Simulation summary

Compound & Symmetry & Case & Method & Remark & Result & experimental value \\
\hline
FeTaO4 & I41md & - & r2SCAN+U & - & volume 11.1 Å³/atom & - \\
MnB4 & Immm & - & r²SCAN & - & density 4.48 g/cm³; energy above competing phases 12 meV/atom; cohesive energy 5.82 eV/atom; states at Fermi level 0.06 per eV per atom & MnB4 (C2/m): density 4.45 g/cm³ (X-ray density) \\
CoRuP2 & Pmn21 & - & r²SCAN & - & net magnetic moment 0.00 μB/atom & - \\
HgS & Pnma & temperature: 600, bands: hse06, carriers: electrons, doping: 19 & strained cells' stresses (r2SCAN) & - & longitudinal modulus, as AMSET was given it 33 GPa & - \\
Bi2In2Se5 & P-3m1 & - & r2SCAN+rVV10 & - & spin polarisation of the current, negative for the minority spin 0.00 %; root-mean-square Fermi velocity 3.89 10⁵ m/s; lowest plasma frequency of any direction 1.01 eV; resistivity times mean free path 84.9 10⁻¹⁶ Ω m²; resistivity times mean free path, along the best axis 67.7 10⁻¹⁶ Ω m²; resistivity times mean free path, along the worst axis 172.8 10⁻¹⁶ Ω m² & - \\
Ti2V2W2Zn & I4/mmm & - & r²SCAN & - & volume 15.0 Å³/atom & - \\
ScHfN2 & P63/mmc & - & r²SCAN & - & density 9.11 g/cm³; energy above competing phases 24 meV/atom; cohesive energy 7.11 eV/atom; states at Fermi level 0.17 per eV per atom & - \\
GaAlP2 & P63mc & carriers: holes & full matrix elements in PBEsol, on HSE06's bands & - & hole mobility from full matrix elements 140 cm²/(V s) & - \\
AlMoO3 & P21/m & - & r2SCAN+U & - & bulk modulus 126 GPa & - \\
HfSi2O3N2 & Pbam & - & r²SCAN & - & shear modulus 103 GPa; Young's modulus 266 GPa & - \\
Ti2MnNi3Sb3 & Amm2 & - & r²SCAN & - & formation energy -0.34 eV/atom & - \\
MgHfS3 & R-3 & - & r2SCAN+rVV10 & - & shear modulus 38 GPa; Young's modulus 99 GPa & - \\
CeV4O12 & I41/acd & - & r²SCAN & - & volume 15.4 Å³/atom & - \\
La2BiTe3 & P-4m2 & - & r2SCAN+rVV10 & - & volume 32.2 Å³/atom & - \\
Ca2Hf2ON3 & R-3m & - & r2SCAN, for the best-conducting or the mean polarisation & - & energy of the lowest plasmon for the best-conducting or the mean polarisation 1.80 eV & - \\
Mg2ZnO3 & Immm & - & TASK & - & theoretical excess of the least direct gap over the band gap in TASK 0.79 eV & - \\
PdVB5P6O26 & P2 & (0 0 1) surface & r²SCAN & may be polar & surface energy 0.82 J/m2 & - \\
Cs2Cr3Te4 & C2/c & temperature: 300 & r²SCAN & without scattering by spins & lattice thermal conductivity in its best direction at 300 K by the Boltzmann equation in r2SCAN 0.68 W/(m K); mean lattice thermal conductivity with one isotope of each element at 300 K by the Boltzmann equation in r2SCAN 0.51 W/(m K); lattice thermal conductivity along a at 300 K by the Boltzmann equation in r2SCAN 0.62 W/(m K); lattice thermal conductivity along b at 300 K by the Boltzmann equation in r2SCAN 0.68 W/(m K); lattice thermal conductivity along c at 300 K by the Boltzmann equation in r2SCAN 0.26 W/(m K) & - \\
MgZn4InGaO8 & R3m & - & r²SCAN & - & formation energy -1.92 eV/atom & - \\
K6NaCaSc(CN2)6 & R3m & - & r²SCAN & - & volume 15.4 Å³/atom & - \\
Ta4CN3 & P-6m2 & - & r²SCAN & - & formation energy -1.09 eV/atom & - \\
SnGeO4 & I41/a & - & r2SCAN with the gap of HSE06, with independent particles & - & highest principal long-wave refractive index 2.02; energy of the single oscillator that stands for its dispersion 8.9 eV & - \\
ZrGeO4 & I41/a & - & r2SCAN+rVV10 & - & net magnetic moment 0.00 μB/atom & - \\
Zn6Ge5SiAs12 & I-4 & wavelength: 630, thickness: 500, diameter: 5, bias: 0, gap: HSE06, bands: semilocal, hole mobility: 600 & HSE06, with r2SCAN's spin-orbit correction & with an input set by hand & theoretical band gap in the photodiode 1.12 eV & - \\
Sr8Be2GeSi5B4O28 & P-4 & - & HSE06 & - & theoretical least direct gap 6.52 eV & - \\
MgAl2Si3O10 & P-1 & - & r²SCAN & - & formation energy -3.07 eV/atom & - \\
V3Mo7Se18 & R-3m & - & r²SCAN & the magnetic order is undecided & largest atomic moment 2.40 μB; magnetisation 0.06 T; lead of parallel spins over the best other order 0.0 meV per magnetic atom & - \\
2H-MoTe2 & - & - & HSE06 & - & theoretical least direct gap 1.40 eV & smallest direct gap 1.06 eV (roughly, as the A exciton's energy, at an unstated temperature, by spectroscopic ellipsometry, on exfoliated multilayer flakes) \\
MgHgSn2P4 & I-4 & - & r2SCAN+rVV10 & - & lattice thermal conductivity along a at 300 K by the Boltzmann equation in r2SCAN 4.81 W/(m K); lattice thermal conductivity along b at 300 K by the Boltzmann equation in r2SCAN 4.81 W/(m K); lattice thermal conductivity along c at 300 K by the Boltzmann equation in r2SCAN 3.84 W/(m K); free path beyond which half of the heat is carried at 300 K by the Boltzmann equation in r2SCAN 125.8 nm; mean lattice thermal conductivity with one isotope of each element at 300 K by the Boltzmann equation in r2SCAN 4.61 W/(m K); share of the heat-carrying phonons' scattering that is by four-phonon collisions at 300 K by the Boltzmann equation in r2SCAN 20.8 % & - \\
MgNi3O4 & Pm-3m & - & r²SCAN & - & theoretical band gap 2.44 eV & - \\
Ba2OTe & P4/nmm & - & r2SCAN+rVV10 & - & theoretical least direct gap 2.10 eV & band gap 2.93 eV (single crystal, optical absorption edge) \\
Mg19BeSe20 & P3m1 & gap: G0W0, wavelength: 589, thickness: 500 & r2SCAN with independent particles and G0W0's gap, at long wavelengths & - & long-wave refractive index by independent particles 2.31; long-wave birefringence by independent particles 0.015 & - \\